Calculated properties

Q: What does optPBE-vdW give for SnAu2Sb2 (C2/m)?
A: The near-Fermi-level density of states (DOS, window half-width ≈ 0.4 eV) is 0.489 states/eV per atom.

Q: What does optB88-vdW give for Al3In2MgY3La3 (Imm2)?
A: The near-Fermi-level density of states (DOS, window half-width ≈ 0.4 eV) is 0.640 states/eV per atom.

Q: What does AM05 give for GaPtGe (F-43m)?
A: The near-Fermi-level density of states (DOS, window half-width ≈ 0.4 eV) is 0.314 states/eV per atom.

Task: estimate the r²SCAN result for Ag8AuCu3 (C2/m).
Answer: near-Fermi-level density of states (DOS, window half-width ≈ 0.4 eV) 0.252 states/eV per atom and largest normal-mode wavenumber at the simulation cell's Brillouin-zone center 187.0 cm⁻¹

Task: estimate the HSE06 result for Bi-IV (Cmce).
Answer: near-Fermi-level density of states (DOS, window half-width ≈ 0.4 eV) 0.473 states/eV per atom

Task: estimate the r²SCAN result for Ni3Nb (Fmmm).
Answer: near-Fermi-level density of states (DOS, window half-width ≈ 0.4 eV) 0.482 states/eV per atom, GH 95.99 GPa, VRH Young's modulus 252.7 GPa, largest normal-mode wavenumber at the simulation cell's Brillouin-zone center 263.4 cm⁻¹, Poisson's ratio (Voigt–Reuss–Hill average) 0.316 and longitudinal wave velocity of the polycrystalline aggregate 6.210 km/s

Task: estimate the MS-PBEl result for NbRu2RhAl2 (P2/m).
Answer: near-Fermi-level density of states (DOS, window half-width ≈ 0.4 eV) 0.209 states/eV per atom

Q: What does HSE06 give for NbHfN2 (P-6m2) ((1,1) superlattice)?
A: The near-Fermi-level density of states (DOS, window half-width ≈ 0.4 eV) is 0.282 states/eV per atom.

Task: estimate the r²SCAN result for Ag3Pt (Pm-3m).
Answer: near-Fermi-level density of states (DOS, window half-width ≈ 0.4 eV) 0.275 states/eV per atom and largest normal-mode wavenumber at the simulation cell's Brillouin-zone center 186.4 cm⁻¹

Q: What does vdW-DF-cx give for Au6Pd2ScHf3 (I4mm)?
A: The near-Fermi-level density of states (DOS, window half-width ≈ 0.4 eV) is 0.364 states/eV per atom.

Task: estimate the r²SCAN+SOC result for ScPb (P21/m).
Answer: near-Fermi-level density of states (DOS, window half-width ≈ 0.4 eV) 0.597 states/eV per atom

Task: estimate the PBEsol result for GaAlNAs (Pmc2_1).
Answer: near-Fermi-level density of states (DOS, window half-width ≈ 0.4 eV) 0.036 states/eV per atom, GH 58.94 GPa, VRH Young's modulus 150.7 GPa, largest normal-mode wavenumber at the simulation cell's Brillouin-zone center 550.7 cm⁻¹, Poisson's ratio (Voigt–Reuss–Hill average) 0.279 and empirical-model Hv 8.900 GPa

Task: estimate the PBEsol result for antiperovskite SnY3C.
Answer: near-Fermi-level density of states (DOS, window half-width ≈ 0.4 eV) 0.410 states/eV per atom

Task: estimate the r²SCAN+rVV10 result for Mg4Mn4Si3Ge (I4mm) (+1.5% uniaxial strain along [110]) (remark: not the ground state; doubtful: the cells may be in different spin or electronic states, so their differences needn't come from the stated change).
Answer: near-Fermi-level density of states (DOS, window half-width ≈ 0.4 eV) 0.540 states/eV per atom, spin polarization ratio near the Fermi energy -4.10 %, max. atomic spin moment ms 2.963 Bohr magnetons, strain energy per atom 1.286 meV atom⁻¹ and longitudinal stress in uniaxial tension (+) or compression (−) 0.514 GPa

Task: estimate the LDA result for VFeO3 (R3c) (remark: doubtful).
Answer: near-Fermi-level density of states (DOS, window half-width ≈ 0.4 eV) 0.774 states/eV per atom, spin polarization ratio near the Fermi energy -81.95 % and max. atomic spin moment ms 3.545 Bohr magnetons

Q: What does vdW-DF2 give for Al4AgZnAu4Sr2 (C2/m)?
A: The near-Fermi-level density of states (DOS, window half-width ≈ 0.4 eV) is 0.383 states/eV per atom.

Q: What does HSE03+SOC give for Al3Cu2CoCa3Sr3 (Cm)?
A: The near-Fermi-level density of states (DOS, window half-width ≈ 0.4 eV) is 0.766 states/eV per atom.

Q: What does HSE06 give for ordered Mg1.5Cd1.5Zn2Sn (I4/mmm)?
A: The near-Fermi-level density of states (DOS, window half-width ≈ 0.4 eV) is 0.308 states/eV per atom and the largest normal-mode wavenumber at the simulation cell's Brillouin-zone center is 209.9 cm⁻¹.

Q: What does r²SCAN give for ZnCuPd2 (P-1)?
A: The near-Fermi-level density of states (DOS, window half-width ≈ 0.4 eV) is 0.407 states/eV per atom.

Task: estimate the LDA result for Rh2ScGe2 (I4/mmm).
Answer: near-Fermi-level density of states (DOS, window half-width ≈ 0.4 eV) 0.508 states/eV per atom

Q: What does LAK give for SnCoGe (F-43m)?
A: The near-Fermi-level density of states (DOS, window half-width ≈ 0.4 eV) is 0.634 states/eV per atom and the E_mix (ref. CoSn2 and CoGe2, both Fm-3m) is 48.95 meV atom⁻¹.

Task: estimate the HSE06 result for GaPtHf (P-6m2).
Answer: near-Fermi-level density of states (DOS, window half-width ≈ 0.4 eV) 0.502 states/eV per atom and largest normal-mode wavenumber at the simulation cell's Brillouin-zone center 244.2 cm⁻¹

Q: What does r²SCAN give for Ir3RhIn4 (Im-3m)?
A: The near-Fermi-level density of states (DOS, window half-width ≈ 0.4 eV) is 0.470 states/eV per atom and the largest normal-mode wavenumber at the simulation cell's Brillouin-zone center is 200.6 cm⁻¹.

Task: estimate the r²SCAN result for NbMg4S5 (I4/m).
Answer: near-Fermi-level density of states (DOS, window half-width ≈ 0.4 eV) 0.455 states/eV per atom and largest normal-mode wavenumber at the simulation cell's Brillouin-zone center 323.8 cm⁻¹

Task: estimate the r²SCAN result for Mo3TiSi2 (Fmm2).
Answer: near-Fermi-level density of states (DOS, window half-width ≈ 0.4 eV) 0.762 states/eV per atom, largest normal-mode wavenumber at the simulation cell's Brillouin-zone center 467.7 cm⁻¹ and E_mix (ref. Ti2Si and Mo2Si, both I4/mcm) -36.05 meV atom⁻¹

Q: What does LDA give for manganese(II) telluride (P6_3/mmc) (remark: not the ground state)?
A: The near-Fermi-level density of states (DOS, window half-width ≈ 0.4 eV) is 1.215 states/eV per atom, the spin polarization ratio near the Fermi energy is -47.16 % and the max. atomic spin moment ms is 3.209 Bohr magnetons.
Measurements on MnTe (P63/mmc) find an ordered moment of 4.62 μB (for Mn, at 2 K, by neutron diffraction, on a single crystal).

Q: What does LDA give for Ni4LaSi (Cmmm)?
A: The near-Fermi-level density of states (DOS, window half-width ≈ 0.4 eV) is 0.613 states/eV per atom.

Task: estimate the LDA result for OsSe2 (Pa-3).
Answer: near-Fermi-level density of states (DOS, window half-width ≈ 0.4 eV) 0.473 states/eV per atom

Q: What does r²SCAN give for RhIr2Ta3Zr6 (Cmmm)?
A: The near-Fermi-level density of states (DOS, window half-width ≈ 0.4 eV) is 0.837 states/eV per atom.

Task: estimate the HSE12s+SOC result for ordered Nb3Te0.5Se0.5 (Pm-3).
Answer: near-Fermi-level density of states (DOS, window half-width ≈ 0.4 eV) 0.457 states/eV per atom, GH 96.30 GPa, VRH Young's modulus 244.5 GPa, largest normal-mode wavenumber at the simulation cell's Brillouin-zone center 286.4 cm⁻¹, E_mix (ref. Nb3Te and Nb3Se, both Pm-3n) 18.13 meV atom⁻¹ and Poisson's ratio (Voigt–Reuss–Hill average) 0.269

Task: estimate the vdW-DF3-opt1 result for VAu (P2/m) (remark: doubtful: the cells may differ in a second way, such as a distortion that only some of them made, so their differences needn't come from the stated change).
Answer: near-Fermi-level density of states (DOS, window half-width ≈ 0.4 eV) 1.103 states/eV per atom

Task: estimate the LDA result for Zr4CuPdAs6 (I-42m).
Answer: near-Fermi-level density of states (DOS, window half-width ≈ 0.4 eV) 0.444 states/eV per atom